InAl5Sb6 (P3m1, trigonal) / rev-vdW-DF2 / calculated Eg^dir 0.533 eV
Mo2C (Pbcn) / DFT-PBE / D(E) averaged from about 0.4 eV below to about 0.4 eV above EF 0.561 states/eV per atom
BC8 tin / SevenNet-0 (machine-learned potential) / energy relative to the diamond cubic phase 50.65 meV/atom
InGaAsBi (R3m, rhombohedral) / PET-OMAD-S (machine-learned potential) / lowest optical-branch frequency at the BZ center (negative for an imaginary mode) 32.79 cm-1
MgCd2ZnS4 (P3m1, trigonal), -1.2% uniaxial strain along [11-20] / DFT-PBEsol / V/N 22.7 Å³ per atom
Al2NP (P-4m2, tetragonal) / WC / conduction-band effective mass 0.33 m₀
bismuth selenide, ultrathin sheet / rev-vdW-DF2 / electron affinity (EA) 5.25 eV
rock-salt CaO (Fm-3m), at 9 GPa / DFT (r2SCAN) / V/N 13.0 Å³ per atom [measured: CaO (Fm-3m) at ambient pressure: volume = 13.95 Å³/atom (298 K, diffraction)]
HfZr2TiO8 (I-4, tetragonal), +2% uniaxial strain along [001] / DFT-PBEsol / lattice parameter a 4.995 angstrom / c lattice constant 10.57 angstrom / ρ 6.763 g cm⁻³ / average nearest-neighbor distance ⟨dNN⟩ 1.969 angstrom / shortest bond length from Hf to its first coordination sphere 2.027 angstrom / d_max from Hf to its first coordination shell 2.027 angstrom
ScVBr6 (P-31m, trigonal) / optB88-vdW / calculated E_gap 0.00 eV
GaPb3 (P63/mmc, hexagonal), +2% biaxial strain in the (0001) plane / DFT-PBE (remark: doubtful) / E(ε) − E(0) 5.079 meV/atom
WSiC2 (R3m) / PET-OMat-S (machine-learned potential) / heat of formation 0.27 eV atom⁻¹
MgCd2ZnO4 (P3m1) / DFT (r2SCAN) / hole conductivity effective mass (directional harmonic mean) 0.586 m₀
SnSi4C (P3m1, trigonal), -1.6% biaxial strain in the (0001) plane / SCAN / D(E) averaged from about 0.2 eV below to about 0.2 eV above EF 0.215 states/eV per atom
xifengite (Fe5Si3), +2% biaxial strain in the (0001) plane / r²SCAN+rVV10 / magnetic moment 1.21 μB/atom [measured: unstrained Fe5Si3 (D8_8 (Mn5Si3 type), P63/mcm): saturation moment per atom = 0.606 μB (0 K)]
rhombohedral barium titanate, +1.6% uniaxial strain along [0001], other dimensions held / rigid-ion Morse (force field) (remark: doubtful) / E(ε) − E(0) 3.313 meV/atom / σ_uniaxial (tensile > 0) 5.139 GPa